Simulation summary

MACE-MPA-0 (machine-learned potential) run on LiLaTi2O6 [P4/mmm] finished: second-order elastic constant C44 = 72.86 GPa
MACE-MPA-0 (machine-learned potential) run on MgCdSn2O6 [R3] finished: second-order elastic constant C44 = 42.41 GPa, ν_H = 0.316, polycrystalline longitudinal elastic wave velocity v_l = 5.794 km/s, shear sound speed (polycrystalline) = 3.008 km/s, θ_D from elastic constants = 431.8 K
SevenNet-l3i5 (machine-learned potential) run on YGaO3 [P63/mmc] finished: second-order elastic constant C44 = 99.76 GPa, ν_H = 0.321, polycrystalline longitudinal elastic wave velocity v_l = 6.841 km/s, shear sound speed (polycrystalline) = 3.512 km/s, θ_D from elastic constants = 500.6 K
PET-OMat-S (machine-learned potential) run on La3FeAl2O9 [P4/mmm] finished: second-order elastic constant C44 = 124.1 GPa, ν_H = 0.205, polycrystalline longitudinal elastic wave velocity v_l = 6.830 km/s, shear sound speed (polycrystalline) = 4.160 km/s, θ_D from elastic constants = 611.0 K
SevenNet-l3i5 (machine-learned potential) run on Pb2SnTiO6 [P4/mmm] finished: second-order elastic constant C44 = 72.41 GPa, ν_H = 0.280, polycrystalline longitudinal elastic wave velocity v_l = 5.526 km/s, shear sound speed (polycrystalline) = 3.053 km/s, θ_D from elastic constants = 427.6 K
PBE+D4 run on In2PAs [P-4m2] finished: second-order elastic constant C44 = 37.11 GPa, ν_H = 0.297, calculated Vickers hardness (empirical relation) = 4.222 GPa, polycrystalline longitudinal elastic wave velocity v_l = 4.330 km/s, shear sound speed (polycrystalline) = 2.326 km/s, θ_D from elastic constants = 257.9 K
optB86b-vdW run on fluorite-type Al2Cu [Fm-3m] finished: second-order elastic constant C44 = 63.02 GPa, ν_H = 0.259, polycrystalline longitudinal elastic wave velocity v_l = 6.497 km/s, shear sound speed (polycrystalline) = 3.707 km/s, θ_D from elastic constants = 487.5 K; vs measured: Al2Cu (I4/mcm): Poisson's ratio = 0.34, Debye temperature = 402 K (single crystal, from elastic constants, pulse-echo-overlap elastic constants at 4.2 K)
DFT (LDA) run on cuprite Cu2O finished: second-order elastic constant C44 = 3.29 GPa, ν_H = 0.484, polycrystalline longitudinal elastic wave velocity v_l = 4.846 km/s; vs measured: C44 = 10.9 GPa (cubic), Poisson's ratio = 0.454 (single crystal, ultrasonic), longitudinal speed of sound = 4.5 km/s (single crystal)